Computed values

Calculations on tetragonal ZrCo$_{4}$Ge$_{2}$ in P4$_{2}$/mnm with DFT-r2SCAN yield a magnetic moment per atom of 0.91 μ_B/atom. With DFT-r2SCAN, we obtain for tetragonal MnFe$_{4}$B$_{2}$P in I4/mcm a mean atomic volume of 9.8 Å³/atom. As measured, YCd4O(BO3)3 (Cm) has a volume of 11.94 Å³/atom (293 K, diffraction). Calculations on monoclinic YCd$_{4}$O(BO$_{3}$)$_{3}$ in Cm with DFT-HSE06 yield a mean atomic volume of 11.9 Å³/atom. With DFT-r2SCAN, we obtain for monoclinic Sr$_{4}$SiI$_{3}$Br in C2/m a mean atomic volume of 41.1 Å³/atom.